Calculations on Fe1 Mg1 Mn1 O6 Os1 (R3) with r2SCAN yield a calculated band gap of 0.3 eV. Calculations on F1 Hf1 K1 O2 (P4/mmm) with HSEsol yield a calculated band gap of 4.6 eV. With r2SCAN, we obtain for N2 Sr3 (Immm) a calculated band gap of 0.0 eV. Calculations on PaGeO4 (I41/amd) with HSE06 yield a calculated band gap of 1.9 eV. With HSE06, we obtain for CsRb3AuCl3 (Pm-3m) a calculated band gap of 4.1 eV. With HSE06, we obtain for Fe1 Ni2 O6 Ta1 (R3) a calculated band gap of 3.6 eV. Calculations on F6 Rb3 V1 (R-3m) with r2SCAN+U yield a calculated band gap of 1.9 eV. Calculations on B3 V2 (Cmcm) (spin-unpolarized) with r2SCAN yield a calculated band gap of 0.0 eV. With r2SCAN, we obtain for C1 Eu1 Nb2 Si2 (P4/mmm) a calculated band gap of 0.0 eV. Calculations on ReO3 (P42/mnm) with PBE yield a calculated band gap of 1.3 eV. When ReO3 (Pm-3m) is measured, the band gap is 0 eV (a metal, no gap). Calculations on CH3PCl3 (P1) with r2SCAN+D4 yield a calculated band gap of 3.5 eV. With HSE06, we obtain for Be2 O8 P2 Sr1 (P-3) a calculated band gap of 7.8 eV. Calculations on ordered Hg0.5Cd0.5S (P-4m2) with HSE06 with spin-orbit coupling yield a calculated band gap of 1.2 eV. With r2SCAN+rVV10, we obtain for S10 Se2 (Pnnm) a calculated band gap of 2.1 eV. Calculations on Si2H3ClF4 (R3m) with optB86b-vdW yield a calculated band gap of 5.3 eV. With r2SCAN, we obtain for C2 Ca1 O6 Sr1 (P21) a calculated band gap of 5.8 eV.